DFT-HSE06 gives orthorhombic VWO5 [Pnma] a theoretical least direct gap of 2.92 eV.
DD-r2SCANH with spin-orbit coupling gives tetragonal BaZrSeS2 [P4/mbm] a theoretical band gap of 1.4 eV.
DFT-r2SCAN predicts that Ba2Ca3Si2N6 [P-1] has a net moment of 0.0 μB per atom.
r2SCAN+rVV10 predicts that hexagonal CsTbS2 [P63/mmc] has an energy of formation of -2.2 eV per atom.
DFT-r2SCAN predicts that Pb2Ni2O7 [Fd-3m] has an energy of formation of -0.9 eV per atom.
r2SCAN+rVV10 predicts that Ba2CdSbP [Cmc21] has an energy of formation of -1.1 eV per atom.
DFT-r2SCAN predicts that rhombohedral In6WO12 [R-3] has a volume of 12 Å³ per atom. Experimentally, it has a volume of 12.19 Å³/atom (diffraction).
DFT-r2SCAN predicts that the (102) surface of V5Mn2Ru [P4/mmm] has a surface energy of 2.9 J/m².
DFT-r2SCAN predicts that ZrNi3P3 [I4/mmm] has a volume of 14 Å³ per atom.
DFT-r2SCAN predicts that orthorhombic Zr4AlN2 [Cmcm] has a theoretical band gap of 0.0 eV.
BEEF-vdW, on RPBE's structures predicts that the (0001) surface of Hf2Zr2C3Bi2 [P-3m1] (slab: large) has an adsorption energy of O by BEEF-vdW of 2.50 eV.
DFT-r2SCAN predicts that half-Heusler TaFeSb has a volume of 17 Å³ per atom.
DFT-HSE06 gives tetragonal FrCsS [P4/nmm] a theoretical band gap of 2.6 eV.
DFT-r2SCAN gives tetragonal lutetium pyrogermanate an energy above competing phases of 18 meV/atom.
r2SCAN0 predicts that Ba7Ca8ZnO16 [Pm] has a theoretical band gap of 5.0 eV.
DFT-r2SCAN predicts that the hexagonal Zr4SiC3(0001) surface [P63/mmc] has a surface energy of 2.2 J/m².